Compound; Symmetry; Case; Method; Remark; Result; measured
Cd2SnGeO6; R3, rhombohedral; -; GGA-PBE; -; m_e* 0.14 m_0; -
SnCuO2; P4mm, tetragonal; -; r²SCAN; doubtful: it includes the strain energy of another functional's geometry; E_f -0.89 eV/atom; -
Fe6CoPt; P4/mmm, tetragonal; +1.6% equibiaxial strain in (100); EAM (force field); -; "strain energy per atom 6.554 meV/atom; average of the two in-plane principal stresses (tension taken as positive) 5.489 GPa"; -
Ti3VSi8; Amm2; -2.4% biaxial strain in the (001) plane; PET-OMat-S (machine-learned potential); -; "strain energy per atom 17.40 meV/atom; average of the two in-plane principal stresses (tension taken as positive) -8.672 GPa"; -
TaVS5; I4mm, tetragonal; -; GGA-PBE; -; density of states within about 0.2 eV of the Fermi energy 0.585 states/eV per atom; -
CuGaS2 (copper gallium sulfide); P3m1, trigonal; -3% equibiaxial strain in (0001); PBE+D3; -; "strain energy per atom 16.41 meV/atom; average of the two in-plane principal stresses (tension taken as positive) -4.679 GPa"; -
wurtzite CdS; P63mc; on the lattice of HgS; r²SCAN; -; reciprocal of the direction-averaged inverse hole effective mass 0.417 m_0; unstrained CdS (P63mc): hole mass 0.8 m_e (density-of-states)
SnO2 (tin dioxide); P6_222, hexagonal; -; mBJ; -; calculated bandgap 3.98 eV; SnO2 (rutile, P42/mnm): band gap 3.5 eV
Cd2SSe; R3m; -; r²SCAN; -; incompressibility 56 GPa; -
VReS4; -; 2D form; LDA (VWN); -; reciprocal of the direction-averaged inverse hole effective mass 3.101 m_0; -
B3P2As; I-4m2, tetragonal; uniaxial [100] strain of -0.5%; GFN1-xTB (tight binding); -; m_e* 0.43 m_0; -
Fe3Al (triiron aluminide); Fm-3m, cubic; P = 2.5 GPa; GGA-PBEsol; -; "mean magnitude of the group velocity on the Fermi surface 2.356 10⁵ m/s; largest local magnetic moment (spin contribution) 2.286 μB"; Fe3Al (Fm-3m) at ambient pressure: ordered moment 1.5 μB (for Fe)